Computed values

With GGA-PBEsol, we obtain for Lu₂Ba₃Se₆ in I4/mmm a harmonic average of the effective mass of holes over crystal directions of 0.521 m_e. Calculations on Bi₃Hg₃Te₅Se in Cm with PET-OMAD-S (machine-learned potential) yield an isotropic Poisson ratio (VRH) of 0.389, a speed of sound (longitudinal, polycrystalline) of 2.552 km s⁻¹, a S-wave velocity of the polycrystalline material of 1.087 km s⁻¹ and a θ_D from the mean sound velocity of 118.3 K. Calculations on Au₅FCl₄ in I4/mmm with PBEsol+D3(BJ) yield a CBM effective mass of 0.37 m_e. With r2SCAN-L, we obtain for H₂HgF₄ in C2/m (remark: doubtful) a harmonic average of the effective mass of holes over crystal directions of 4.731 m_e. With r²SCAN, we obtain for Sn₂Pb₂MgS₅ in R3m an E_f of -0.72 eV/atom. Calculations on silver orthophosphate (Ag₃PO₄) in P-43m with r²SCAN yield a cell volume per atom of 14.3 Å³/atom. Experiment gives Ag3PO4 (P-43n) a volume of 13.68 Å³/atom (diffraction). With r2SCAN-L, we obtain for SnIn₂Cu₆Sb in P-6m2 (remark: doubtful: it includes the strain energy of another functional's geometry) an E_f of 0.11 eV/atom. Calculations on AuMnSc₂C in P4/mmm with PET-OMat-S (machine-learned potential) (remark: not the ground state) yield a Hill shear modulus of 71.06 GPa, a Young's modulus (Voigt–Reuss–Hill average) of 177.4 GPa, an elastic constant C11 of 234.0 GPa, an elastic constant C12 of 28.02 GPa, an elastic constant C13 of 58.50 GPa and an elastic constant C33 of 320.5 GPa. With HSEsol+SOC, we obtain for WTiNb₂C₄ in P3m1 a density of electronic states g(E) within roughly 0.2 eV on either side of the Fermi level of 0.412 states/eV per atom. Calculations on RuZn7 in Fm-3m (+2% uniaxial strain along [001]) with HSE yield a density of electronic states g(E) within roughly 0.2 eV on either side of the Fermi level of 0.329 states/eV per atom. Calculations on Cu₃PtCo₃ in R3m with r²SCAN yield a density of electronic states g(E) within roughly 0.2 eV on either side of the Fermi level of 0.685 states/eV per atom, a near-E_F spin polarization of -58.57 % and a maximum spin magnetic moment on a single atom of 1.971 μ_B. Calculations on strontium metatantalate (SrTa₂O₆) in P4/mmm with r²SCAN yield a Hill shear modulus of 100.9 GPa, a Young's modulus (Voigt–Reuss–Hill average) of 262.2 GPa, an elastic constant C11 of 458.1 GPa, an elastic constant C12 of 67.92 GPa and an elastic constant C13 of 118.3 GPa. Calculations on BiHg₃I₃ in Pm (uniaxial [010] strain of -4.5%) with r²SCAN yield an a of 7.693 Å, a lattice constant b of 4.905 Å, a cell parameter along the c axis of 7.731 Å, a crystallographic density D_x of 6.977 g/cc, an average nearest-neighbor distance of 2.843 Å and a minimum first-shell distance around Hg of 2.763 Å. With SevenNet-l3i5 (machine-learned potential), we obtain for CuSrTeO₆ in P-31m an E_f of -1.06 eV/atom. Calculations on BiSn₂TeSe₃ in C2 with HSE yield a density of electronic states g(E) within roughly 0.4 eV on either side of the Fermi level of 0.232 states/eV per atom. Calculations on UAsTe in P4/nmm (+3% biaxial strain in the (001) plane) with MACE-MPA-0 (machine-learned potential) yield a lowest optical phonon frequency at Γ (imaginary shown as negative) of 53.65 cm⁻¹. With WC, we obtain for Zr₃Mg₅ in I4/mmm ((001) in-plane biaxial strain of -4.5%) a calculated bandgap of 0.00 eV. With PET-OMat-S (machine-learned potential), we obtain for Sn₃In₃Ni₄ in P3m1 an elastic constant C44 of 48.17 GPa, an isotropic Poisson ratio (VRH) of 0.354, a speed of sound (longitudinal, polycrystalline) of 3.912 km s⁻¹, a S-wave velocity of the polycrystalline material of 1.860 km s⁻¹ and a θ_D from the mean sound velocity of 232.8 K. With HSE, we obtain for Ni₂VTa₃ in Fmm2 a cell volume per atom of 14.7 Å³/atom. With PBE0, we obtain for Al₂GaScO₆ in P-3m1 a calculated bandgap of 5.94 eV. With r²SCAN, we obtain for Ir₄La₂GeSi₃ in P-4m2 (remark: doubtful) a density of electronic states g(E) within roughly 0.2 eV on either side of the Fermi level of 0.536 states/eV per atom. With Stillinger-Weber (force field), we obtain for Zn₃CdS₄ in P-4m2 a Hill shear modulus of 27.62 GPa, a Young's modulus (Voigt–Reuss–Hill average) of 73.85 GPa, an elastic constant C11 of 127.3 GPa, an elastic constant C12 of 47.17 GPa, an elastic constant C13 of 56.84 GPa and an elastic constant C33 of 104.3 GPa. Calculations on Zr₅RuN₅ in C2/m (+3% [100] uniaxial strain, lateral dimensions fixed) with r²SCAN (remark: doubtful) yield an energy difference ΔE with respect to the unstrained lattice of 10.75 meV atom⁻¹. With GGA-PBEsol, we obtain for Au₄MnNb₅ in P4/mmm a K_0 of 200 GPa. With DFT-LDA, we obtain for Fe₃Ta₂Zr in P4/mmm a net spin moment of 0.31 μB/atom. With PET-OMat-S (machine-learned potential), we obtain for GaSn₂Ti₃Zr₃ in P-62m (remark: without LO-TO splitting) a highest-frequency Γ mode without LO–TO splitting of 288 cm⁻¹. With MACE-MPA-0 (machine-learned potential), we obtain for In₂GaPBi₂ in I-4m2 (lattice parameters set to In₂GaPSb₂ values) an elastic constant C44 of 21.35 GPa, an isotropic Poisson ratio (VRH) of 0.403, a speed of sound (longitudinal, polycrystalline) of 3.441 km s⁻¹, a S-wave velocity of the polycrystalline material of 1.386 km s⁻¹ and a θ_D from the mean sound velocity of 149.4 K. Calculations on Ti₂WZr₂C₅ in R3m with PET-OMat-S (machine-learned potential) yield a cell volume per atom of 11.3 Å³/atom. Calculations on AuAlS2 in I-42d with PET-OMAD-S (machine-learned potential) (remark: without LO-TO splitting) yield a highest-frequency Γ mode without LO–TO splitting of 434 cm⁻¹. With r²SCAN, we obtain for La₂RbNaO₄ in P-6m2 a calculated minimum vertical band gap of 4.295 eV. With OFR2, we obtain for Cr₂LuYO₈ in I-4m2 (ferromagnetic) a net spin moment of 0.17 μB/atom. Calculations on WTa₃C₃ in R3m with GGA-PBEsol yield a density of electronic states g(E) within roughly 0.2 eV on either side of the Fermi level of 0.451 states/eV per atom.